popovite (Cu₅O₂(AsO₄)₂), gap: own, wavelength: 589, thickness: 30
functional: r2SCAN+U with independent particles and r2SCAN+U's gap, at long wavelengths
independent-particle refractive index in the long-wavelength limit: 2.11
zero-frequency birefringence at the independent-particle level: 0.150

La₃Si₄ [#71]
functional: r2SCAN
calculated density: 5.23 g cm⁻³
ΔE vs. competing phases: -6 meV atom⁻¹
cohesive energy of the solid: 5.13 eV per atom
DOS at E_F: 0.53 per eV per atom

Ni5O6 [C2/m]
functional: r2SCAN
bulk modulus K: 171 GPa

Sc₃AsTe₂ [#12]
functional: r2SCAN
modulus of rigidity (G): 45 GPa
E-modulus: 111 GPa

K2In2Te3 [C2/m]
functional: a fit to the RPA's screening (on r2SCAN's bands)
range-separation parameter of the model dielectric function: 1.09 Å⁻¹

Nd₂CoPtO₆ [#14]
functional: r2SCAN+U
remark: without scattering by spins
κ_ph,a (300 K, r2SCAN+U BTE): 5.52 W/m·K
b-axis κ_L at 300 K from the phonon BTE with r2SCAN+U: 5.09 W/m·K
phonon thermal conductivity in the c direction at 300 K from the BTE with r2SCAN+U force constants: 6.24 W/m·K
r2SCAN+U Boltzmann-transport lattice thermal conductivity κ_l along the highest-κ direction at 300 K: 6.24 W/m·K
r2SCAN+U BTE mean phonon thermal conductivity at 300 K neglecting phonon-isotope scattering: 5.57 W/m·K

Hf₃SnO₈ [#3]
functional: r2SCANh
low-frequency dielectric constant: 17.8
experimental value: Hf3SnO8 (alloy, Pbcn): static permittivity = 13 (dielectric measurement)

Y₅V₂O₁₂ [#2]
functional: r2SCAN+U
modulus of rigidity (G): 78 GPa
E-modulus: 200 GPa

Lu₂NiSn₂ [#12]
functional: r2SCAN+rVV10
formation energy per atom: -0.68 eV per atom

Sn4SbTe7 [P-3m1]
functional: r2SCAN+rVV10
width of the photon-energy range with indefinite permittivity: 0.00 eV
chroma: 1
L*: 80
a* value: 1
b*: 0.0
minimum ħω_p over polarizations: 2.13 eV

Nb₅W₃ [#229]
functional: r2SCAN
average volume per atom: 17.1 Å3/atom

Sc5Sb4S [I4/mmm]
functional: the Boltzmann equation for a metal (r2SCAN, scaled by Ziman's formula, with PBEsol's spin-orbit correction)
Ziman resistivity ρ_e-ph at T = 77 K (r²SCAN plus SOC correction, if any): 19.15 μΩ-cm

Sr2In2SnS7 [P21/m]
functional: r2SCAN+rVV10
formation energy per atom: -1.28 eV per atom

ordered Mg₀.₅Zn₀.₅S [#115], donors: 5, acceptors: 5, bias: 0.3, share: 32
functional: HSE06's form (at 32% exact exchange) with spin-orbit coupling, on the junction's k-mesh
calculated band gap of the junction material with spin-orbit coupling: 4.12 eV

orthorhombic Cu₂ZnSiSe₄
functional: r2SCAN
calculated min. direct gap: 0.92 eV
experimental value: smallest direct gap = 2.35 eV (wurtz-stannite, 300 K)

cubic perovskite BaNbO₃
functional: r2SCAN+rVV10
bulk modulus K: 190 GPa